formula & symmetry & case & theory & remark & result & observed \\
\hline
Zr$_6$AuGa & Pm$\bar{3}$, cubic & - & r²SCAN & - & total EPC strength λ 0.560; mean free path l$_e$ of conduction electrons at room temperature 4.153 nm & - \\
CoGa$_2$ & P4/mmm, tetragonal & -2% equibiaxial strain in (110) & r²SCAN & - & total EPC strength λ 0.363; mean free path l$_e$ of conduction electrons at room temperature 12.68 nm & - \\
MnP-type WP & Pnma, orthorhombic & +2% [100] uniaxial strain & GGA-PBEsol & - & total EPC strength λ 0.442; mean free path l$_e$ of conduction electrons at room temperature 4.744 nm & unstrained WP (Pnma): electron–phonon coupling constant 0.453 (single crystal, by McMillan's formula, McMillan formula) \\
Hf$_2$LiGa & Fm$\bar{3}$m, cubic & keeping the Hf$_2$CuGa lattice & GGA-PBEsol & - & total EPC strength λ 0.237; mean free path l$_e$ of conduction electrons at room temperature 7.709 nm & - \\
TiNbMoSi6 & P2 & - & r²SCAN & - & total EPC strength λ 0.351; mean free path l$_e$ of conduction electrons at room temperature 8.048 nm & - \\
Zr$_3$Sn & Pmmn, orthorhombic & - & r²SCAN & - & total EPC strength λ 0.653; mean free path l$_e$ of conduction electrons at room temperature 2.383 nm & - \\
PtGe$_2$ & Fm$\bar{3}$m, cubic & - & r²SCAN & doubtful: two programs disagree under PBEsol & total EPC strength λ 0.694 & - \\
TiMoSi4 & C2/m & - & GGA-PBEsol & - & total EPC strength λ 0.276; mean free path l$_e$ of conduction electrons at room temperature 10.42 nm & - \\
YPt$_2$Zn$_3$ & Imm2, orthorhombic & - & r²SCAN & - & total EPC strength λ 0.465; mean free path l$_e$ of conduction electrons at room temperature 6.223 nm & - \\
TaW$_4$Mo & Cmm2, orthorhombic & - & r²SCAN & - & total EPC strength λ 0.231; mean free path l$_e$ of conduction electrons at room temperature 18.92 nm & - \\
Mg$_3$Sr & Fm$\bar{3}$m, cubic & - & GGA-PBEsol & - & total EPC strength λ 0.429; mean free path l$_e$ of conduction electrons at room temperature 6.629 nm & - \\
Zr3CdC & Pm-3m & - & GGA-PBEsol & - & total EPC strength λ 0.352; mean free path l$_e$ of conduction electrons at room temperature 5.020 nm & - \\
Y2RhAgAl4 & Amm2 & - & r²SCAN & - & total EPC strength λ 0.349; mean free path l$_e$ of conduction electrons at room temperature 6.503 nm & - \\
TaAgCu$_2$ & Fm$\bar{3}$m, cubic & - & r²SCAN & - & total EPC strength λ 0.357; mean free path l$_e$ of conduction electrons at room temperature 6.798 nm & - \\
PtAl3 & Cmcm & - & GGA-PBEsol & - & total EPC strength λ 0.347; mean free path l$_e$ of conduction electrons at room temperature 14.67 nm & - \\
Cu$_7$Si & Fm$\bar{3}$m, cubic & - & GGA-PBEsol & - & total EPC strength λ 0.193; mean free path l$_e$ of conduction electrons at room temperature 19.30 nm & - \\